DFT results

We ran HSE on a Gd-for-Sr substitution in cubic perovskite strontium metasilicate (1 out of 8) and found that its theoretical largest eigenvalue gap in the neighborhood of the Fermi level is 4.281 eV and its theoretical HOMO-LUMO gap is 0.000 eV.
We ran SCAN+rVV10 on ordered Sc0.5In0.5N (C2/c, no. 15) and found that its theoretical largest eigenvalue gap in the neighborhood of the Fermi level is 2.087 eV and its theoretical HOMO-LUMO gap is 2.087 eV.
We ran r2SCAN0 on WO3 (tungsten trioxide) (Pm-3m, no. 221) and found that its theoretical largest eigenvalue gap in the neighborhood of the Fermi level is 2.601 eV and its theoretical HOMO-LUMO gap is 2.601 eV. Experiment gives WO3 (P21/c) a band gap of 2.6 eV.
We ran HSE06+D3(BJ) on Y substituting for Bi (site 2 of 2) in SrBi2O4 (C2/m) (1 in 8) and found that its theoretical largest eigenvalue gap in the neighborhood of the Fermi level is 3.626 eV and its theoretical HOMO-LUMO gap is 3.626 eV.
When a neutral N vacancy (next to 6 Sc) in YSc4AlN6 (Pm, no. 6) (supercell of 24 atoms) is calculated with HSE, the theoretical largest eigenvalue gap in the neighborhood of the Fermi level is 0.555 eV and the theoretical HOMO-LUMO gap is 0.000 eV.
When ordered Ga0.5Al0.5P0.125As0.875 (R3, no. 146) is calculated with HSE, the theoretical largest eigenvalue gap in the neighborhood of the Fermi level is 0.578 eV and the theoretical HOMO-LUMO gap is 0.578 eV.
We ran HSE on an Ag-for-Cd substitution (site 2 of 2) in AcCd2BiO6 (R3, no. 146) (1 out of 6) and found that its theoretical largest eigenvalue gap in the neighborhood of the Fermi level is 1.920 eV, its theoretical HOMO-LUMO gap is 1.050 eV, its total spin magnetic moment of the cell is 1 Bohr magnetons and its largest on-site spin moment is 0.456 Bohr magnetons.
We ran SG4 on a Rb-for-Cs substitution (10-fold site) in CsPH (P1, no. 1) (1 out of 12) and found that its theoretical largest eigenvalue gap in the neighborhood of the Fermi level is 2.098 eV and its theoretical HOMO-LUMO gap is 2.098 eV.
We ran DD-r2SCANH on a Bi-for-Mg substitution in ringwoodite (magnesium orthosilicate) (25% Bi substitution) (remark: doubtful) and found that its theoretical largest eigenvalue gap in the neighborhood of the Fermi level is 2.846 eV. Experiment gives undoped Mg2SiO4 (forsterite, Pnma) a band gap of 8.7 eV (300 K, normal-incidence specular reflectance).
When Sn substituting for Ag in Ag3NO3Se (R3c) (1 in 12) is calculated with HSE, the theoretical largest eigenvalue gap in the neighborhood of the Fermi level is 2.006 eV and the theoretical HOMO-LUMO gap is 0.000 eV.
We ran HSE on wolframite-type indium vanadate (P2/c, no. 13) and found that its theoretical largest eigenvalue gap in the neighborhood of the Fermi level is 3.126 eV and its theoretical HOMO-LUMO gap is 3.126 eV.
When an In-for-Gd substitution (site 1 of 2) in bixbyite gadolinium oxide (1 out of 16) is calculated with B3LYP, the theoretical largest eigenvalue gap in the neighborhood of the Fermi level is 4.994 eV, the theoretical HOMO-LUMO gap is 4.994 eV, the total spin magnetic moment of the cell is 105 Bohr magnetons and the largest on-site spin moment is 6.914 Bohr magnetons. In experiments on undoped Gd2O3 (Ia-3), the band gap is 5.4 eV (at an unstated temperature).